InGa3Se4 (indium gallium selenide) (#156)
functional: RPBE+D3
calculated E_gap: 0.75 eV

WMoS2Se2 (P-6m2), -1.5% biaxial strain in the (0001) plane
functional: LDA
volume: 17.7 Å3/atom

Mg3ZnO4 (magnesium zinc oxide) (#166)
functional: r2SCAN
remark: doubtful: it includes the strain energy of another functional's geometry
total energy with respect to the C2/m structure: 2.92 meV/atom

GaTaO4 (gallium tantalum oxide) (#141)
functional: PBEsol
remark: without LO-TO splitting
highest-frequency Γ mode without LO–TO splitting: 923 cm^-1

PbSnS2 (lead tin sulfide), 2D sheet
functional: GLLB-SC
reciprocal of the direction-averaged inverse hole effective mass: 0.439 m_e

C (R-3m), started as R-3m (form 1)
functional: rev-vdW-DF2
volume: 9.0 Å3/atom
measured: C (Fd-3m): volume 5.67 Å³/atom (283 K, diffraction)

CoCu2Al2 (R3m), +1% biaxial strain in the (0001) plane
functional: PBE
volume: 13.3 Å3/atom

ZrGeO4 (P21/m)
functional: SevenNet-l3i5 (machine-learned potential)
frequency of the lowest Γ-point optical mode (negative values denote imaginary frequencies): 73.33 cm^-1

Ga3AlN4 (Cm), -1% biaxial strain in the (010) plane
functional: GFN1-xTB (tight binding)
strain energy: 1.604 meV/atom
mean in-plane stress σ_∥ (positive = tensile): -2.028 GPa

MgTeO (R3)
functional: PBE+D3(BJ)
calculated E_gap: 0.41 eV

Cd1 Pb1 Se1 Te1 (#156), at the lattice parameters of CdHgSeTe
functional: MACE-MPA-0 (machine-learned potential)
remark: without LO-TO splitting
highest-frequency Γ mode without LO–TO splitting: 167 cm^-1

Ge1 O8 Si1 Zr2 (#65), Cmm2 ordering, 80% unlike pairs
functional: rigid-ion Morse (force field)
E − E(Cmm2 order, 60% unlike pairs): -12.33 meV/atom

In2AlGaO6 (R3), +0.75% shear strain between [1-100] and [0001]
functional: PBEsol
⟨d_NN⟩: 1.957 Å
d_min(Al–first shell): 1.890 Å
longest Al bond length in the first coordination shell: 2.001 Å

Y2Sc4GaN7 (yttrium scandium gallium nitride) (#160), at the lattice parameters of Y2Sc4InN7
functional: PBE
average electron effective mass: 0.29 m_e

BaAg2S2 (P-3m1), +3% biaxial strain in the (10-10) plane
functional: PBEsol
strain energy: 13.07 meV/atom
mean in-plane stress σ_∥ (positive = tensile): 2.923 GPa

SnO (tin oxide) (#225)
functional: PBEsol
incompressibility: 107 GPa
measured: SnO (P4/nmm): bulk modulus 35 GPa